formula; space group; system; theory; result; experiment
tetragonal P2S2Te; No. 139; -; PBEsol; density of states within about 0.2 eV of the Fermi level 0.290 states/eV per atom; -
orthorhombic cadmium hexafluorozirconate; No. 67; -; PBEsol; volume 12.5 Å³ per atom; -
Fe5PtZnNi3; P4mm; -; PET-OMat-S (machine-learned potential); "shear modulus (Hill average) 84.34 GPa; Young's modulus (Hill average) 213.5 GPa; elastic constant C11 306.8 GPa; elastic constant C12 31.00 GPa; elastic constant C13 115.1 GPa; elastic constant C33 232.8 GPa"; -
orthorhombic Cs4SrCaMg2Bi4; No. 40; -; r2SCAN; energy relative to the I-42m order 4.945 meV/atom; -
rhombohedral CaInAsSe; No. 160; -; SevenNet-0 (machine-learned potential); "elastic constant C44 4.61 GPa; Poisson's ratio (Hill average) 0.388"; -
Y2GeO5; C2/c; -; r2SCAN; "lattice constant a 14.89 Å; lattice constant b 6.838 Å; lattice constant c 10.46 Å; density 4.851 g/cm³; mean distance to the nearest neighbour 1.920 Å; β of the conventional cell 121.9 °"; "b = 6.829 Å (300 K, powder XRD, on the paper's own axes); Y2GeO5 (phase not stated): density = 4.83 g/cm³"
tetragonal copper cadmium hafnium selenide Cu2CdHfSe4; No. 121; +0.5% axial strain in the [001] direction; DD-RSH-CAM; computed band gap 2.37 eV; -
tetragonal Cs2TiClBr5; No. 107; -; r2SCAN; "density 4.005 g/cm³; mean distance to the nearest neighbour 2.768 Å; lattice constant a 7.593 Å; lattice constant c 10.77 Å; mean distance from the Ti site to its 6 nearest neighbours 2.496 Å"; -